Cd2HgZn3Te6 (P3m1)
functional: MACE-MPA-0 (machine-learned potential)
remark: without LO-TO splitting
highest-frequency Γ mode without LO–TO splitting: 171 cm^-1

CdZnHgSe3 (#9), +2% uniaxial strain along [010], other dimensions held
functional: DFT-HSE06
remark: without LO-TO splitting
highest-frequency Γ mode without LO–TO splitting: 195 cm^-1

silver tetrafluoroborate (#63)
functional: DFT-r2SCAN
remark: without LO-TO splitting
highest-frequency Γ mode without LO–TO splitting: 1069 cm^-1

AuF2 (Cmce), -2% uniaxial strain along [001]
functional: HSE06+D3(BJ)
remark: without LO-TO splitting
highest-frequency Γ mode without LO–TO splitting: 511 cm^-1

half-Heusler IrTiSb
functional: AM05
remark: without LO-TO splitting
highest-frequency Γ mode without LO–TO splitting: 230 cm^-1

RhTiZr2 (#123)
functional: PET-OMat-S (machine-learned potential)
remark: without LO-TO splitting
highest-frequency Γ mode without LO–TO splitting: 229 cm^-1

HfBe5 (#191)
functional: DFT-r2SCAN
remark: without LO-TO splitting
highest-frequency Γ mode without LO–TO splitting: 732 cm^-1

SnRh (#194)
functional: DFT-HSE06
remark: without LO-TO splitting
highest-frequency Γ mode without LO–TO splitting: 213 cm^-1

MgRaPH (#156), +1% biaxial strain in the (0001) plane
functional: rVV10+SOC
remark: without LO-TO splitting
highest-frequency Γ mode without LO–TO splitting: 998 cm^-1

Pb4ZrHf3Y4 (#12), on the lattice of Y4Hf3ZrSb4
functional: PET-OMat-S (machine-learned potential)
remark: without LO-TO splitting
highest-frequency Γ mode without LO–TO splitting: 178 cm^-1

Cu3Au-type SnPt3, +2% biaxial strain in the (001) plane, other dimensions held
functional: PET-OMat-S (machine-learned potential)
remark: without LO-TO splitting
highest-frequency Γ mode without LO–TO splitting: 149 cm^-1

indium niobate (#119)
functional: DFT-PBEsol
remark: without LO-TO splitting
highest-frequency Γ mode without LO–TO splitting: 647 cm^-1
experiment: InNbO4 (P2/c): highest zone-centre phonon 817 cm⁻¹ (powder, Raman spectroscopy)

BaAs2B2O7 (R32)
functional: DFT-r2SCAN
remark: without LO-TO splitting
highest-frequency Γ mode without LO–TO splitting: 1201 cm^-1

Al2NiMo (#225)
functional: DFT-PBEsol
remark: without LO-TO splitting
highest-frequency Γ mode without LO–TO splitting: 329 cm^-1

Li2KF3 (#139)
functional: DFT-PBEsol
remark: without LO-TO splitting
highest-frequency Γ mode without LO–TO splitting: 491 cm^-1

AgBiSTe (R3m), on the lattice of NaBiSTe
functional: DFT-PBEsol
remark: without LO-TO splitting
highest-frequency Γ mode without LO–TO splitting: 182 cm^-1